1. monoclinic Pd6Au5Cd (P2/m): PBEsol bulk modulus 180 GPa
2. HgCd3S3Te (R3m): r2SCAN bulk modulus 54 GPa
3. AuBiO2 (C2/m): SevenNet-l3i5 (machine-learned potential) bulk modulus 41 GPa
4. Fe7Mn3PdNi3 (P4mm): r2SCAN (remark: doubtful) bulk modulus 151 GPa
5. tetragonal Sc5RuPd4 (P4/mmm): HSE06 bulk modulus 123 GPa
6. IrFe5 (C2/m): PET-OMat-S (machine-learned potential) bulk modulus 119 GPa
7. FePtPdNi5 (P4/mmm): PET-OMat-S (machine-learned potential) bulk modulus 191 GPa
8. K2S5 (C2/m): PBEsol bulk modulus 22 GPa
9. tetragonal Mg4LaAl3 (P4/mmm): PBEsol bulk modulus 49 GPa
10. trigonal MgZn5Te6 (P3m1): SevenNet-0 (machine-learned potential) bulk modulus 42 GPa
11. tetragonal ScMn2Ga4 (I4/mmm): PBEsol bulk modulus 118 GPa
12. monoclinic Ga2As2Se3Te3 (P2/m), fixed Ga2Sb2Se3Te3 cell: r2SCAN+D3(BJ) bulk modulus 15 GPa
13. cubic Cr3Sn (Pm-3n), fixed Cr3Al cell: BEEF-vdW bulk modulus 335 GPa
14. tetragonal ZrIr2Pd (P4/mmm): PET-OMAD-S (machine-learned potential) bulk modulus 239 GPa
15. BaAuO2 (Cmmm): r2SCAN bulk modulus 86 GPa
16. trigonal LiCrTe2 (P-3m1): PBEsol bulk modulus 43 GPa
17. monoclinic La2AsSe (C2/c): PET-OMat-S (machine-learned potential) bulk modulus 66 GPa
18. hexagonal MoWC2 (P-6m2), fixed NbMoC2 cell: HSEsol bulk modulus 345 GPa [measured: Mo0.5W0.5C (alloy, P-6m2): bulk modulus 399.9 GPa (in situ high-pressure XRD)]
19. tetragonal Fe2NiPt (P4/mmm): r2SCAN bulk modulus 198 GPa
20. trigonal Sr6IrO (P-31m): HSE06 bulk modulus 17 GPa
21. In3Al3PSb5 (Pmm2): PET-MAD-S 1.6 (machine-learned potential) (remark: doubtful: it relaxed to a cell whose proportions differ from the given one's by over 8%) bulk modulus 52 GPa
22. rhombohedral Rh4CuAl3 (R-3m): PET-MAD-S 1.6 (machine-learned potential) bulk modulus 188 GPa
23. monoclinic Mg6SiGe3 (Cm): SevenNet-l3i5 (machine-learned potential) bulk modulus 53 GPa
24. rhombohedral KLuTe2 (R-3m): PBEsol bulk modulus 31 GPa